DFT results

crystal; symmetry; system; functional; remark; result; expt.
LaInO3 (lanthanum indium oxide); P63/mmc, #194; under an applied pressure of 8 GPa; HSE06; -; V/N 14.9 Å³ per atom; LaInO3 (Pnma) at ambient pressure: volume = 13.97 Å³/atom (295 K, diffraction)
Hf-Pd-Ag-Ga compound HfPdAgGa; F-43m, #216; -; LAK; -; V/N 17.7 Å³ per atom; -
Zn2OS; I-42d, #122; -; HISS; -; theoretical band gap 3.23 eV; ZnO0.5S0.5 (alloy): band gap = 2.6 eV (films by pulsed laser deposition and ALD)
Sc-Ti-Al compound ScTiAl6; Fm-3m, #225; -; LAK; -; average DOS within approximately ±0.4 eV of the Fermi level 0.387 states/eV per atom; -
YIn2S3 (yttrium indium sulfide); P-3m1, #164; fixed YSc2S3 cell; r2SCAN; without LO-TO splitting; highest-frequency Γ mode without LO–TO splitting 287 cm⁻¹; -
Ta-V-Mo compound Ta2VMo; Fm-3m, #225; -; r2SCAN; -; "average DOS within approximately ±0.2 eV of the Fermi level 1.246 states/eV per atom; mean carrier speed at the Fermi energy 5.011 10⁵ m/s"; -
RbICl2; P63/mmc; -; DD-r2SCANH; -; theoretical lowest direct band-gap energy E_dir 5.457 eV; -
Cd3ZnS3Se; P3m1, #156; -; r2SCAN; without LO-TO splitting; highest-frequency Γ mode without LO–TO splitting 322 cm⁻¹; -
Y2InSi (yttrium indium silicide); Amm2, #38; -; r2SCAN; doubtful; mean carrier speed at the Fermi energy 3.669 10⁵ m/s; -
Sc-Ti-Re compound ScTiRe4; F-43m, #216; fixed ScTiMn4 cell; PET-OMat-S (machine-learned potential); -; lowest zone-centre optic mode frequency (negative when imaginary) 97.21 cm⁻¹; -
Nb-Rh compound NbRh; P4/mmm, #123; under +1.2% shear between [100] and [001]; r2SCAN; without LO-TO splitting; highest-frequency Γ mode without LO–TO splitting 219 cm⁻¹; -
PbO; Pnma; -; r2SCAN+rVV10; -; lowest zone-centre optic mode frequency (negative when imaginary) 16.43 cm⁻¹; -
MgCdSn2Sb4 (magnesium cadmium tin antimonide); I-4, #82; -; PET-OMat-S (machine-learned potential); -; formation energy -0.07 eV per atom; -
CoPdSi4 (cobalt palladium silicide); R-3m, #166; -; PBEsol; -; "elastic constant C33 242.0 GPa; elastic constant C44 50.20 GPa; unscreened plasma energy averaged over polarisation directions 4.971 eV; free-carrier plasma energy in the ab plane 5.216 eV; intraband plasma energy for polarisation parallel to the c axis 4.440 eV; ⟨ρλ⟩ (orientational average) 17.64 10⁻¹⁶ Ω m²"; -
Ga4AlAs5 (gallium aluminum arsenide); R3m, #160; -; DD-r2SCANH; -; theoretical lowest direct band-gap energy E_dir 1.578 eV; Al0.2Ga0.8As (alloy, F-43m): band gap = 1.76 eV (film, low temperature, -400 mV bias, photocurrent onset)
Sc-Ru-Ir compound Sc2RuIr; P4/mmm, #123; -; PBEsol; -; bulk resistivity at room temperature 3.9 uOhm cm; -